compound	space group	case	method	remark	result	expt.
rhombohedral MgAgCl3	R-3	-	B3LYP	-	calculated smallest direct gap 4.941 eV	-
orthorhombic SrTaNO2	Ima2	-1.5% (001) biaxial strain	HSE06	-	calculated smallest direct gap 1.844 eV; energy relative to the unstrained cell 8.828 meV/atom; mean in-plane stress, positive in tension -7.052 GPa	unstrained SrTaNO2 (perovskite, I4/mcm): band gap = 2.2 eV
PbSiP2	I-42d	-	PBEsol	doubtful: the gap is so narrow that the bands may be crossed or inverted	calculated smallest direct gap 0.282 eV	-
monoclinic SnGeAs4Te8	C2/m	-	TM	-	calculated smallest direct gap 0.228 eV	-
monoclinic ZnSc2SnN4	Pm	lattice fixed to that of ZnGa2SnN4	HSEsol	-	calculated smallest direct gap 2.507 eV	-
alpha-HgS	-	-	r²SCAN+rVV10	-	calculated smallest direct gap 1.950 eV	band gap = 2.0 eV (hexagonal, 300 K)
hexagonal ordered Ge0.75Si0.25C	P-6m2	+2% uniaxial strain parallel to [11-20]	CAM-B3LYP	-	calculated smallest direct gap 4.726 eV	-
brannerite-type ZnV2O6	-	-	PBEsol	-	calculated smallest direct gap 2.191 eV	smallest direct gap = 2.6 eV (powder, diffuse reflectance)
C2N4O4S3	C2/c	-	HSE06+D3(BJ)	-	calculated smallest direct gap 2.815 eV; hole mass (harmonic mean over directions) 3.300 m_e	-
antifluorite Mg2C	-	-	PBEsol+D3(BJ)	-	calculated smallest direct gap 1.710 eV	-
tetragonal Hf2FePtSb2	I-42d	+1.2% (001) biaxial strain	HSE06	-	calculated smallest direct gap 1.634 eV; hole mass (harmonic mean over directions) 0.358 m_e; energy relative to the unstrained cell 5.176 meV/atom; mean in-plane stress, positive in tension 3.461 GPa	-
trigonal Pb4Mg2Se5Te	P-3m1	+2.4% (11-20) biaxial strain	r2SCAN	-	calculated smallest direct gap 0.938 eV	-
orthorhombic Ga4AlInN6	Cmmm	+0.8% uniaxial strain parallel to [001]	GLLB-SC	-	calculated smallest direct gap 2.371 eV	-
orthorhombic Ga4Al3P2As5	Imm2	pressurized to 4 GPa	HSEsol	-	calculated smallest direct gap 1.933 eV	-
orthorhombic PbH3BrClF	Pnma	lattice fixed to that of SnH3BrClF	HISS	-	calculated smallest direct gap 4.753 eV; hole mass (harmonic mean over directions) 2.381 m_e	-
trigonal In4Ga2P5As	P3m1	+1.5% uniaxial strain parallel to [1-100]	GW (G₀W₀@HSE06)	-	calculated smallest direct gap 1.044 eV	-
triclinic KPH	P1	+3% strain along the [100] axis, no transverse cell relaxation	evGW0@r²SCAN	-	calculated smallest direct gap 4.157 eV	-
monoclinic Rb2SnSeTe	P2_1/m	-	r2SCAN	-	calculated smallest direct gap 1.337 eV	-
C13H12N2O2	P-1	-	GW (G₀W₀@r²SCAN)	-	calculated smallest direct gap 5.279 eV	-
orthorhombic Pb4SSeTe2	Imma	sheared by +1.5% between the [010] and [001] axes	PBEsol	-	calculated smallest direct gap 0.341 eV	-
monoclinic Na2LaInSe4	P2/m	-	PBEsol	-	calculated smallest direct gap 0.495 eV	-
trigonal CaCd5As4	P-3m1	-	MVS	-	calculated smallest direct gap 1.006 eV	-
orthorhombic Pb3O4	Pbam	+1% uniaxial strain parallel to [100]	HSEsol+SOC	-	calculated smallest direct gap 2.539 eV; hole mass (harmonic mean over directions) 0.721 m_e	-
tetragonal NaAu3ZrTe4	P-42m	-3.6% (100) biaxial strain	DD-r²SCANH	-	calculated smallest direct gap 1.531 eV	-